Computed values

* HgZn2S3 (P21), (110) surface, 7.6 Å film: HSE06 mean NN distance 2.310 angstrom, z_max − z_min of the slab's atomic positions 7.022 angstrom, minimum nearest-neighbour distance 2.237 angstrom
* Pt-Ag compound Pt5Ag3 (Cm), neutral oxygen at an interstitial site, in the platinum-rich limit, using a cell of 32 atoms: HSE06 (remark: doubtful: it includes the strain energy of another functional's geometry) formation energy 1.43 eV
* RbZnP (rubidium zinc phosphide) (P63/mmc), (11-20) face, 6.1 Å thick: r²SCAN+D4 valence band maximum below the vacuum level 3.76 eV
* Cu2Sb3 (R-3c), (10-10) surface, 8.1 Å film: PBEsol calculated electronic band gap 0.00 eV
* ScTlTe2 (R-3m), As substituting for Te, 1 in 14: BEEF-vdW (remark: doubtful: it includes the strain energy of another functional's geometry) substitutional energy 1.04 eV
* Ca-Cd-Bi compound Ca2CdBi2 (Cmc21), (100) face, 9.5 Å thick: PBEsol+D3(BJ) EA 3.66 eV
* Nb5Te4 (niobium telluride) (I4/m), lead at the niobium position (12-fold site), on 1 of 15 sublattice sites: PBEsol density of states within about 0.4 eV of the Fermi energy 0.684 states/eV per atom
* Zr-Pt-Cu compound Zr4PtCu (P4/mmm), (110) face, 9.3 Å thick: optB88-vdW calculated electronic band gap 0.00 eV
* MgVGe (magnesium vanadium germanide) (P4/nmm), (100) face, 9.5 Å thick: PBEsol surface energy γ 1.67 J/m²
* Ba-Au-Sn compound Ba3Au9Sn2 (C2/m), neutral missing tin atom, calculated in a cell of 28 atoms: optPBE-vdW density of states within about 0.4 eV of the Fermi energy 0.373 states/eV per atom
* La-In-Sn compound La12InSn3 (P4/mmm), arsenic at the tin position (site 1 of 2), on 1 of 6 sublattice sites: r2SCAN density of states within about 0.4 eV of the Fermi energy 1.150 states/eV per atom
* Ga5InP3Sb3 (P1), neutral antimony-on-gallium antisite defect (site 2 of 5), 24 atoms per supercell, pure elements as reference: r2SCAN (remark: doubtful) formation energy 2.11 eV
* RbAgO2 (rubidium silver oxide) (Cmcm): MACE-MPA-0+D3(BJ) (machine-learned potential) (remark: doubtful: it relaxed to a cell whose proportions differ from the given one's by over 8%) enthalpy of formation -0.80 eV per atom
* PbCdSnTe3 (lead cadmium tin telluride) (P1), neutral missing cadmium atom (site 1 of 2), calculated in a cell of 36 atoms: PBEsol average outward relaxation of the first-neighbor shell around the defect 0.112 angstrom, maximum host-atom displacement Δr_max 0.184 angstrom
* tetragonal AsCu3S4, iron at the copper position (site 1 of 2), on 1 of 12 sublattice sites: PBEsol density of states within about 0.4 eV of the Fermi energy 0.356 states/eV per atom, spin polarization near EF -1.09 %, total spin magnetic moment of the cell 1.966 μB, highest spin moment of any atom 1.670 μB
* Ta5Fe (P4/mmm): r2SCAN calculated electronic band gap 0.00 eV
* Ca5Au4Ge (calcium gold germanide) (P4/mmm), (110) face, 10.0 Å thick: HSE06 work function 2.93 eV
* α-PbO2-type GeO2, selenium at the oxygen position, on 1 of 16 sublattice sites: evGW0@PBEsol calculated widest gap in the density of states around EF 1.946 eV, calculated energy gap between occupied and unoccupied states 1.946 eV; vs measured: undoped GeO2 (rutile, P42/mnm): band gap = 4.68 eV (10 K, optical absorption)
* Sr2MgAu4Si3 (strontium magnesium gold silicide) (P-4m2), nickel at the silicon position (4-fold site), on 1 of 12 sublattice sites: MACE-MPA-0 (machine-learned potential) substitutional energy 0.88 eV
* Tb2Co2Al (Immm), (100) surface, 4.0 Å film: PBEsol work function 3.33 eV
* Ti-Ni-Au compound Ti3Ni2Au3 (P-62m), scandium at the titanium position, on 1 of 9 sublattice sites: HSE06 (remark: doubtful: it includes the strain energy of another functional's geometry) substitutional energy -0.68 eV
* ordered Sc0.625In0.375N (P4mm): MACE-MPA-0+D3(BJ) (machine-learned potential) elastic stiffness coefficient c44 131.9 GPa, Poisson's ratio νH in the Hill approximation 0.226
* CoO6SeSr (P312), (11-20) face, 7.3 Å thick: HSE06 valence band maximum below the vacuum level 7.94 eV
* Mo-Al compound Mo3Al8 (C2/m), lead at the aluminum position (site 4 of 4), on 1 of 24 sublattice sites: r²SCAN+SOC (remark: doubtful: it includes the strain energy of another functional's geometry) substitutional energy 3.26 eV
* BiCO3 (R-3m), isolated sheet, 2-layer: rVV10 valence band maximum below the vacuum level 5.50 eV
* Co2PdCuO (cobalt palladium copper oxide) (P4/mmm): PBEsol+SOC (remark: doubtful: the cell and its end members may not have kept one structure) E_mix (ref. Pd3CuO and Co3CuO, both Pm-3m) 25.79 meV/atom
* ordered Sc0.75In0.125Al0.125N (P-42m), neutral missing scandium atom (site 2 of 3), 32 atoms per supercell, pure elements as reference: HSE06 (remark: doubtful: it includes the strain energy of another functional's geometry) formation energy 9.92 eV
* HgP2 (P43212): HSE06 enthalpy of formation -0.03 eV per atom
* CsMoO6Te (P312), (11-20) face, 5.4 Å thick: PBEsol+DMFT (remark: doubtful: the cells may differ in a second way, such as a distortion that only some of them made, so their differences needn't come from the stated change) calculated electronic band gap 0.00 eV
* Cu2CdGeS3Se (Cm), (010) surface, 3.9 Å film: HSE03 (remark: doubtful: it includes the strain energy of another functional's geometry) surface energy γ 0.43 J/m²
* Pd2Se3 (palladium selenide) (Pbcn): PBEsol enthalpy of formation -0.31 eV per atom
* Zr3CuAl3Si2 (zirconium copper aluminum silicide) (P-62m), (10-10) face, 5.8 Å thick: TASK calculated electronic band gap 0.00 eV